| Crystal | Symmetry | Theory | Result | experiment |
|---|---|---|---|---|
| Ni3HfH4 | I-42m | r2SCAN | density 9.75 g/cm3; ΔE vs. competing phases 18 meV per atom; cohesive energy 3.97 eV per atom; total DOS at the Fermi energy 0.16 per eV per atom | - |
| PdCoK2F6 | P-1 | r2SCAN+U | E_form -2.41 eV per atom | - |
| LiRb2Cl3 | Cmcm | HSE06 | calculated min. direct gap 6.58 eV | - |
| CaO2H2 | P63mc | PBE | calculated min. direct gap 4.03 eV | - |
| NaSrAs | P-62m | PBE | V/N 27.6 A^3/atom | volume = 27.04 Å³/atom (diffraction) |
| IrBaSi3 | I4mm | r2SCAN | E_form -0.56 eV per atom | - |
| V3Cr2F12 | P2 | r2SCAN+U | magnetization M 0.00 μB per atom | - |
| Cu6BaO8 | Cmmm | r2SCAN | V/N 12.5 A^3/atom | - |
| Sn4MoTi | I4/mcm | r2SCAN | modulus of rigidity (G) 63.9 GPa; modulus of elasticity in tension 159 GPa | - |
| Cr2OCl2 | Fddd | HSE06 | magnetization M 0.00 μB per atom | - |
| K2NiMnCl6 | P4/mmm | r2SCAN+U+rVV10 | density 2.86 g/cm3; ΔE vs. competing phases 33 meV per atom | - |
| NaThCoH6 | F-43m | r2SCAN | magnetization M 0.00 μB per atom | - |
| Zr2N2Se | P-3m1 | QSGW with the vertex | bandgap Eg (QSGW + vertex) 1.48 eV; minimum direct band gap from QSGW with vertex corrections 2.72 eV | - |
| Pd2NiTe2 | Ibam | r2SCAN | magnetization M 0.00 μB per atom | - |
| SnNiNa | Cmcm | r2SCAN | E_form -0.10 eV per atom | - |
| KH4F5 | I-42m | PBE | E_form -1.88 eV per atom | - |